Computed values

Calculations on cubic Co (No. 225) with DFT-PBEsol yield a C12 of 202.3 GPa, a C44 of 168.0 GPa, a maximum site-projected spin moment of 1.581 μB, a polycrystalline Poisson's ratio ν (Hill average) of 0.295, a longitudinal sound speed in the polycrystalline material of 6.566 km/s and a speed of sound (shear waves, polycrystal) of 3.543 km/s. Experimentally, it has a C12 of 160 GPa (298 K), a C44 of 92 GPa (298 K) and a Poisson's ratio of 0.337 (β (fcc), 298 K). Experimentally, Co (P63/mmc) has a transverse speed of sound of 3000 m/s. Experimentally, Co (cubic close-packed (fcc), nanocrystalline, Fm-3m) has an ordered moment of 1.8 μB (film, 21.6 nm, for Co, 300 K, SQUID magnetometry). Experimentally, Co (hcp, P63/mmc) has a longitudinal speed of sound of 5730 m/s (293 K).
With DFT-PBEsol, we obtain for tetragonal Tl2CdGeTe4 (No. 121) an E_f of -0.2 eV atom⁻¹.